Lu2TaNbO8 (Immm, orthorhombic)
functional: GGA-PBEsol
remark: doubtful
CBM effective mass: 0.94 m_0

LaBiGa2O6 (R3, rhombohedral), neutral missing Ga atom (site 1 of 2), 30-atom supercell
functional: GGA-PBE
remark: doubtful: the moment doesn't fit the electron count, so bands are partly filled on this k-mesh
net spin magnetic moment per cell: 0.875 μB
largest local magnetic moment (spin contribution): 0.096 μB

MoSSe (Pnma)
functional: CHGNet 0.3.0+D3(BJ) (machine-learned potential)
mean atomic volume: 18.5 Å^3/atom

ordered Ge1.5Si1.5N4 (R3, rhombohedral), substitutional C impurity at the N site (next to 1 Ge and 2 Si), x_C = 6.25%
functional: GGA-PBEsol
lattice parameter a: 9.410 Å
c lattice constant: 5.796 Å
average distance from the impurity site to the 3 nearest atoms: 1.862 Å
relative change in volume per atom: 1.105 %

rock salt silver monochloride, neutral Li interstitial defect, 32-atom supercell
functional: GGA-PBE
calculated width of the largest electronic gap close to EF: 0.697 eV
calculated HOMO-LUMO energy gap ΔEHL: 0.000 eV
experiment: undoped AgCl (Fm-3m): band gap 3.25 eV (indirect)

ordered Hf0.6Zr0.4N (R-3m, rhombohedral)
functional: PET-OMat-S (machine-learned potential)
E_form: -1.82 eV/atom

GeSc2Te4 (I-4m2, tetragonal)
functional: PET-OMAD-S (machine-learned potential)
mean atomic volume: 28.0 Å^3/atom

CdInAlS4, 2D form
functional: r2SCAN+D4
remark: doubtful
valence band maximum below the vacuum level: 5.52 eV

GeSi2N4 (I-42d, tetragonal), substitutional O impurity at the N site, substitution level 1/16
functional: GGA-PBE
lattice parameter a: 6.607 Å
c lattice constant: 6.753 Å
average distance from the impurity site to the 3 nearest atoms: 1.922 Å
relative change in volume per atom: 1.784 %

6R-calcium disilicide (R-3m, rhombohedral)
functional: PW91
remark: doubtful: it includes the strain energy of another functional's geometry
E_form: -0.39 eV/atom
experiment: formation enthalpy -113.4 kJ/mol (6-layer polytype, powder, 298 K, Knudsen effusion mass spectrometry and microbalance)

BaMg4Y (P-6m2)
functional: WC
mean atomic volume: 28.3 Å^3/atom

Nb2TiVSe8 (C2/m, monoclinic)
functional: r²SCAN
N(E) within ~0.4 eV of EF: 0.439 states/eV per atom
spin polarization near EF: 52.73 %
largest local magnetic moment (spin contribution): 1.814 μB